r2SCAN+rVV10 gives the tetragonal Sr2NbO4 (1 0 2) surface (No. 139) an E_vac − EF of 2.78 eV.
r2SCAN gives the (0001) surface of NaTa2N3 (P63/mmc) an E_vac − EF of 2.41 eV.
r2SCAN gives the (110) surface of LiBC (I41md) an E_vac − EF of 2.59 eV.
r2SCAN predicts that the orthorhombic LaNiZn (2 1 0) surface (No. 62) (spin-unpolarized) has an E_vac − EF of 3.07 eV.
r2SCAN predicts that the orthorhombic Ca5Al2 (1 0 1) surface (No. 72) has an E_vac − EF of 2.91 eV.
r2SCAN predicts that the CrB-type ZrAl (0 1 0) surface (No. 63) has an E_vac − EF of 3.14 eV.
r2SCAN predicts that the (100) surface of BaCaYRu4Si4 (Cmmm) has an E_vac − EF of 2.41 eV.
r2SCAN gives the cubic Ba2RhH6 (5 5 1) surface (No. 225) an E_vac − EF of 2.09 eV.
r2SCAN gives the monoclinic Pt2GaSi (0 1 3) surface (No. 11) an E_vac − EF of 4.68 eV.
vdW-DF-cx gives the (0001) surface of Ti2Bi2N (R-3m) an E_vac − EF of 4.13 eV.
r2SCAN predicts that the monoclinic Ru3Rh (0 0 1) surface (No. 11) has an E_vac − EF of 5.02 eV.
r2SCAN predicts that the hexagonal Co4SiSb2 (10-10) surface (No. 194) has an E_vac − EF of 4.90 eV.
LDA predicts that the orthorhombic Th2NiN (1 3 0) surface (No. 63) (spin-unpolarized) has an E_vac − EF of 3.00 eV.
r2SCAN predicts that the monoclinic NiTi2S4 (1 0 1) surface (No. 12) has an E_vac − EF of 4.77 eV.
r2SCAN gives the B19 MoPt (1 0 1) surface an E_vac − EF of 4.38 eV.
r2SCAN+rVV10 gives the 1T-vanadium diselenide (0 0 1) surface (No. 164) an E_vac − EF of 5.42 eV. As measured, VSe2 (P-3m1) has a work function of 5 eV (film, 1 layer, 300 K, synchrotron photoemission).
r2SCAN gives the (111) surface of PtAg3 (I4/mmm) an E_vac − EF of 4.57 eV.
r2SCAN predicts that the orthorhombic TmV17B36 (0 0 1) surface (No. 65) has an E_vac − EF of 3.15 eV.
r2SCAN predicts that the (10-10) facet of hexagonal tantalum hemicarbide (Ta2C) (No. 186) has an E_vac − EF of 4.41 eV.
PBEsol predicts that the (301) surface of PdPt3Hg4 (P4/mmm) has an E_vac − EF of 4.79 eV.
r2SCAN predicts that the (112) surface of VNiSi (Pnma) has an E_vac − EF of 4.72 eV.
r2SCAN+rVV10 gives the tetragonal Pt2ZnAl (0 0 1) surface (No. 123) an E_vac − EF of 4.22 eV.
r2SCAN predicts that the (01-12) surface of Ti2Se3S (R-3m) has an E_vac − EF of 5.85 eV.
r2SCAN gives the (012) surface of MnFeCo (P21/m) an E_vac − EF of 4.30 eV.
r2SCAN gives the orthorhombic Sr2Pd2Zn (0 1 1) surface (No. 71) an E_vac − EF of 2.63 eV.
r2SCAN gives the trigonal LuCdZn2As3 (0001) surface (No. 164) an E_vac − EF of 4.75 eV.
r2SCAN predicts that the orthorhombic Cu2PtI3 (0 1 0) surface (No. 44) has an E_vac − EF of 5.36 eV.
r2SCAN predicts that the orthorhombic Ti2SbN (0 1 0) surface (No. 63) has an E_vac − EF of 4.34 eV.
r2SCAN gives the tetragonal HfGaAl2 (2 1 3) surface (No. 139) an E_vac − EF of 4.04 eV.
r2SCAN predicts that the hexagonal MgPt2Si (21-30) surface (No. 194) has an E_vac − EF of 4.40 eV.
r2SCAN predicts that the tetragonal NiCu2Au5 (1 0 4) surface (No. 123) has an E_vac − EF of 5.00 eV.
r2SCAN gives the orthorhombic PdPbSn (2 1 0) surface (No. 64) an E_vac − EF of 4.20 eV.